DFT-PBEsol predicts that C15 LaRh2 [Fd-3m] has an a-axis length of 7.578 Å. Experimentally, it has a = 7.646 Å (C15, X-ray diffraction).

vdW-DF3-opt2 predicts that monoclinic violet tungsten oxide has an a-axis length of 14.093 Å, a unit cell dimension b of 3.801 Å, a lattice parameter c of 17.774 Å and an interaxial angle β of 110.57 °. Experiment gives W18O49 (P2/m) a = 18.329, b = 3.784, c = 14.037 Å (polycrystal, powder X-ray diffraction, on the paper's own axes).

DFT-HSE06 predicts that Sb5O7I [P21/c, No. 14] has an a-axis length of 6.947 Å, a unit cell dimension b of 13.257 Å, a lattice parameter c of 13.746 Å and an interaxial angle β of 121.49 °.

revPBE gives IrAs3 [Im-3] an a-axis length of 8.618 Å. Experiment gives it a = 8.467 Å (skutterudite, 298 K).

DFT-PBE gives M'-yttrium tantalate [P2/c, No. 13] an a-axis length of 5.147 Å, a unit cell dimension b of 5.537 Å, a lattice parameter c of 5.335 Å and an interaxial angle β of 96.47 °. In the lab, YTaO4 (P2/c) shows a = 5.11, c = 5.292 Å (XRD, on the paper's own axes).

PBE0 predicts that tetragonal dimanganese boride [I4/mcm, No. 140] has an a-axis length of 5.393 Å and a lattice parameter c of 4.682 Å. When it is measured, a = 5.15, c = 4.21 Å (CuAl2 type (C16)).

OFR2 predicts that Ti2AlC MAX phase has an a-axis length of 3.048 Å and a lattice parameter c of 13.642 Å. Experimentally, Ti2AlC (P63/mmc) has a = 3.04, c = 13.6 Å (MAX phase).

revPBE gives yttrium chloride [C2/m, No. 12] (remark: it relaxed far from the starting structure) an a-axis length of 7.086 Å, a unit cell dimension b of 12.272 Å, a lattice parameter c of 8.353 Å and an interaxial angle β of 106.83 °. Experiment gives it a = 6.92, b = 11.94, c = 6.44 Å (diffraction, on the paper's own axes).

BEEF-vdW predicts that TlAsS2 [P21/c] has an a-axis length of 6.430 Å, a unit cell dimension b of 11.822 Å, a lattice parameter c of 13.392 Å and an interaxial angle β of 105.63 °.

MS2 predicts that perite (PbBiO2Cl) has an a-axis length of 5.630 Å, a unit cell dimension b of 12.319 Å and a lattice parameter c of 5.581 Å. Measurements on it find a = 5.627, b = 12.425, c = 5.575 Å (diffraction, on the paper's own axes).

PBE+D3 predicts that thallium bismuth telluride [R-3m, No. 166] has an a-axis length of 4.511 Å and a lattice parameter c of 23.332 Å. When it is measured, a = 4.526, c = 23.116 Å (CsCl2I type).

DFT-r2SCAN gives inverse Heusler Fe2CoSi [F-43m] an a-axis length of 5.566 Å. Measurements on it find a = 5.64 Å (polycrystal, 295 K, powder X-ray diffraction).